LiSr7Al16Si16O64 (space group P1) / DFT-PBEsol / total magnetic moment per atom: 0.00 μB per atom
Cu15Hg8ReSi8Te24S8 (space group P1) / r2SCAN+rVV10 / crystal density: 6.45 g/cm³ / signed distance to the hull of all other phases (positive above): 110 meV per atom / E_coh: 3.25 eV atom⁻¹
CsZr2Sb3O12 (space group R-3c), temperature: 300 / PET-OMAD, anharmonic (SCPH), on a structure that the potential relaxed and DFT didn't / lowest static phonon frequency in the supercell at 300 K (SCPH, machine-learned potential): -34 cm-1 / lowest static phonon frequency among unit-cell-doubling modes at 300 K from SCPH using a machine-learning interatomic potential: -34 cm-1 / lowest static optical phonon frequency at Γ, if that mode is polar (SCPH, ML potential, 300 K): -26 cm-1 / SCPH anharmonicity parameter σ at T = 300 K with quantum nuclear motion, using a machine-learning interatomic potential: 0.30 / dynamical stabilization temperature (SCPH, machine-learned potential): 1080 K / anharmonicity measure σ^A at 300 K without zero-point motion (SCPH, machine-learned potential): 0.33
FeSi-type PtAl (201) surface / DFT (LDA) / workfunction: 5.09 eV
MnFeCo2 (space group P4/mmm) / DFT (r2SCAN) / shear modulus: 118 GPa / E: 293 GPa
CdGaSbTe (space group R3m) / DFT (r2SCAN) / E_form: -0.36 eV atom⁻¹
Li2PO2N (100) surface (space group Cmc21) / r2SCAN+rVV10 / surface energy: 0.71 J m-2
Hf15RuGe16 (space group Cm) / DFT-PBEsol / calculated bandgap energy: 0.00 eV
wurtz-stannite AgCd2GaS4 / a hybrid's calculation of manganese's light (HSE06 ΔSCF on r2SCAN+U's structure, scaled to measurement) / E_em(Mn²⁺): 2.182 eV
La8V7WO32 (space group P1) / hybrid DFT (HSE06) / E_form: -3.08 eV atom⁻¹
Zn4TeSe3 (space group R3m) / DD-r2SCANH with spin-orbit coupling / E_g^dir − E_g (DD-r2SCANH): 0.00 eV
Li2CuW2O8 (space group P-1) / r2SCAN+U / average volume per atom: 10.7 A^3/atom [observed: volume = 10.64 Å³/atom (diffraction)]
SrCaLa8Si6O26 (space group P3) / DFT (r2SCAN) / E_form: -3.57 eV atom⁻¹
Sc5Ga3 (space group C2/m) / DFT (r2SCAN) / average volume per atom: 20.9 A^3/atom
orthorhombic BaZn2As2 / hybrid DFT (HSE06) / calculated minimum direct energy gap: 0.78 eV
Pb3Bi2Se6 (space group R-3m) / HSE06+D3 / E_form: -0.52 eV atom⁻¹